- Fe7C3 in Pnma: vdW-DF2 enthalpy of formation 0.2 eV/atom
- A15 Zr3Au: r2SCANh enthalpy of formation -0.4 eV/atom
- KCu4AsS4 in P21: vdW-DF2 (remark: it relaxed far from the starting structure) enthalpy of formation -0.5 eV/atom
- C15 LaRh2 in Fd-3m: r2SCAN meta-GGA enthalpy of formation -0.7 eV/atom
- HoPt2 in Fd-3m: HSE06, corrected for spin-orbit coupling enthalpy of formation -1.2 eV/atom
- CsLaP4O12 in P21: HSEsol enthalpy of formation -2.7 eV/atom
- CrOCl in Pmmn: RPBE (remark: it relaxed far from the starting structure) enthalpy of formation -1.5 eV/atom; vs experiment: formation enthalpy = -566.47 kJ/mol (298 K)
- Rb3Ta2AsS11 in Cc: r2SCAN meta-GGA enthalpy of formation -1.0 eV/atom
- CsErZnTe3 in Cmcm: LAK enthalpy of formation -1.2 eV/atom
- orpiment (As2S3) in P21/c: DFT-LDA enthalpy of formation -0.1 eV/atom; vs experiment: formation enthalpy = -85.8 kJ/mol (α, orpiment, 298.15 K)
- double perovskite Ba2CoWO6: revPBE enthalpy of formation -2.1 eV/atom
- InBr in Cmcm: optB88-vdW enthalpy of formation -0.8 eV/atom; vs experiment: formation enthalpy = -41.9 kcal/mol (298 K)
- defect chalcopyrite HgIn2Te4 in I-4: LAK enthalpy of formation -0.4 eV/atom
- marcasite-type OsSb2: RPBE enthalpy of formation 0.0 eV/atom; vs experiment: formation enthalpy = -22.2 kJ/mol (powder, high-temperature direct synthesis calorimetry)
- α-USi2: HSE06+D3 enthalpy of formation -0.5 eV/atom; vs experiment: formation enthalpy = -131 kJ/mol (direct-reaction calorimetry)
- L21 Ni2TaAl: GGA-PBEsol enthalpy of formation -0.5 eV/atom
- TlAsSe2 in P21/c: vdW-DF-cx enthalpy of formation -0.2 eV/atom
- GdPd3 in Pm-3m: optB86b-vdW enthalpy of formation -0.9 eV/atom; vs experiment: formation enthalpy = -319 kJ/mol (powder, direct synthesis calorimetry)
- NdGaO3 in Pnma: RPBE enthalpy of formation -2.4 eV/atom
- cubic NbN: HSEsol enthalpy of formation -1.2 eV/atom; vs experiment: NbN (phase not stated): formation enthalpy = -235.1 kJ/mol (298 K)
- hexagonal YMnO3 in P63cm: MS2 enthalpy of formation -2.9 eV/atom
- BiTaO4 in Pnna: r2SCAN+rVV10 enthalpy of formation -2.5 eV/atom
- A15 Mo3Ga: vdW-DF-cx enthalpy of formation -0.2 eV/atom; vs experiment: formation enthalpy = -66.4 kJ/mol (powder, high-temperature direct synthesis calorimetry)
- Co3S4 in Fd-3m: vdW-DF-cx enthalpy of formation -0.5 eV/atom; vs experiment: formation enthalpy = -359 kJ/mol (cubic, 298 K)